Calculated properties

tin (R3̄) by GGA-PBE → volume 32.2 Å³/atom; vs measured: Sn (I41/amd): volume = 27.05 Å³/atom (diffraction)
rutile hafnium oxide by PET-OMat-S (machine-learned potential) → volume 12.7 Å³/atom; vs measured: HfO2 (P21/c): volume = 11.53 Å³/atom (diffraction)
ordered Hg₀.₇₅Zn₀.₂₅ (I4/mmm) by GGA-PBEsol → volume 21.0 Å³/atom
Te4Se5 (P1), P1 order with 22% unlike pairs by PET-OMAD-S (machine-learned potential) → volume 27.4 Å³/atom
NbAlN₂ (P3̄m1) by MACE-MPA-0 (machine-learned potential) → volume 9.9 Å³/atom
Zr₃Ta₃Ga₄ (Amm2), -0.8% biaxial strain in the (001) plane by GGA-PBE → volume 18.0 Å³/atom
ordered Co₃Ga₀.₅Al₀.₅ (P4/mmm), at 1.5 GPa by MACE-MPA-0 (machine-learned potential) → volume 11.4 Å³/atom
GeSi₅ (Pmma), at 4.5 GPa by GGA-PBE → volume 20.0 Å³/atom